Simulation summary

[HSE] orthorhombic RuP4 (space group C222_1, No. 20): volume per atom = 15.3 Å3/atom; vs experimental value: RuP4 (P-1): volume 15.44 Å³/atom (diffraction)
[rSCAN] antifluorite Mg2Ge: volume per atom = 21.6 Å3/atom
[GGA-PBEsol] hexagonal Co3Ni (space group P-6m2, No. 187): volume per atom = 10.4 Å3/atom
[GGA-PBEsol] CsLiWO4 (space group I-4): volume per atom = 21.7 Å3/atom
[rVV10] C6H12 (space group P21/c), at 1 GPa: volume per atom = 6.9 Å3/atom; vs experimental value: C6H12 (P21/c) at ambient pressure: volume 8.02 Å³/atom (110 K, diffraction)
[GGA-PBEsol] tetragonal BaNiSn3 (space group I4mm, No. 107): volume per atom = 24.8 Å3/atom
[HSE] Mn2PtPdNi2 (space group P4/mmm), at 4 GPa: volume per atom = 13.6 Å3/atom
[r²SCAN] tetragonal BeLi2SiTe4 (space group I-42m, No. 121): volume per atom = 27.2 Å3/atom
[MS-PBEl] rhombohedral Sn3Be2Se3Te2 (space group R3m, No. 160), at 4 gigapascals: volume per atom = 22.7 Å3/atom
[GGA-PBEsol] orthorhombic Ba2MnSe4 (space group Fmmm, No. 69) (remark: not the ground state): volume per atom = 26.8 Å3/atom
[optB88-vdW] Rb3NaAg2Bi2 (space group Pm): volume per atom = 36.5 Å3/atom
[r²SCAN] monoclinic InBi (space group P2/m, No. 10), P2/m configuration, 50% heteroatomic pairs: volume per atom = 30.1 Å3/atom; vs experimental value: InBi (P4/nmm): volume 29.88 Å³/atom (diffraction)